First-principles data

| Formula | Space group | System | Theory | Remark | Result | experiment |
|---|---|---|---|---|---|---|
| beta-potassium bismuth sulfide | - | neutral bismuth-on-potassium antisite (Bi_K), 28-atom cell, from the pure elements | PBE+D3 | doubtful: it includes the strain energy of another functional's geometry | E_form 3.17 eV | - |
| monoclinic Nb2W2S7Se | Pm, No. 6 | - | optB88-vdW | - | formation energy from the elements -1.06 eV atom⁻¹ | - |
| (11-20)-oriented rhombohedral Al2AsSb surface | R3m, No. 160 | 4.2 Å film | hybrid DFT (HSE06) | - | valence band maximum below the vacuum level 5.83 eV | - |
| orthorhombic Na4SeSO8 | F222, No. 22 | - | PBEsol+D3(BJ) | - | calculated energy gap 3.92 eV | - |
| (001)-oriented monoclinic Ni2PAsS2 surface | P2_1, No. 4 | 11.3 Å film | DFT-PBE | - | surface formation energy 0.41 J/m^2 | - |
| rock-salt gallium arsenide | - | - | PET-OMAD-S (machine-learned potential) | - | atomic volume 18.7 A^3/atom | GaAs (F-43m): volume = 22.59 Å³/atom (diffraction) |
| (100)-oriented orthorhombic SrSbBr surface | Fdd2, No. 43 | 4.9 Å film | SevenNet-0 (machine-learned potential) | doubtful: the cells may differ in a second way, such as a distortion that only some of them made, so their differences needn't come from the stated change | surface formation energy -0.12 J/m^2 | - |
| rock-salt CsCl | Fm-3m | - | MACE-MPA-0 (machine-learned potential) | - | atomic volume 43.7 A^3/atom | volume = 43.24 Å³/atom (diffraction) |
| MgZnSn2O6 | R3 | neutral O vacancy (site 1 of 2), 40-atom cell | DFT-PBE | - | mean outward relaxation of the nearest neighbours around the defect 0.041 Å; largest atomic shift in the host crystal 0.252 Å | - |
| monoclinic InGaAl8P10 | Pm, No. 6 | - | GFN1-xTB (tight binding) | - | Voigt–Reuss–Hill shear modulus 31.77 GPa; E_VRH 82.71 GPa; max. Γ phonon freq. (computed cell) 403.1 cm⁻¹; GaAl4P5–InAl4P5 mixing energy (R3m endmembers as reference) -7.502 meV/atom; Poisson's ratio from the Hill-averaged bulk and shear moduli 0.302; theoretical Vickers hardness (Hv, empirical model) 4.797 GPa | - |
| (001)-oriented rock-salt tantalum carbide surface | Fm-3m, No. 225 | 6.7 Å film | DFT-PBEsol | - | DOS near EF (about ±0.2 eV) 0.334 states/eV per atom | - |
| ThCu2 | P6/mmm | (10-11) surface, 10.1 Å film | r2SCAN+SOC | - | DOS near EF (about ±0.2 eV) 0.795 states/eV per atom | - |